First-principles data

Crystal	Symmetry	System	Theory	Remark	Result	experimental value
α-TeO2	P41212	-	r2SCAN+D3(BJ)	without LO-TO splitting	highest Γ-point phonon frequency 779 1/cm	highest zone-centre phonon = 786 cm⁻¹ (single crystal, 85 K, Raman scattering)
CdRb2F2I2	#139	-1% biaxial strain in the (001) plane	r²SCAN	without LO-TO splitting	highest Γ-point phonon frequency 217 1/cm	-
BaPtBiO6	P312	-	TM	-	near-Fermi-level density of states (DOS, window half-width ≈ 0.2 eV) 0.872 states/eV per atom	-
AlPS4	#82	-2% biaxial strain in the (001) plane	r²SCAN	-	ε_⊥ (normal to the (001) plane) 2.243 %	-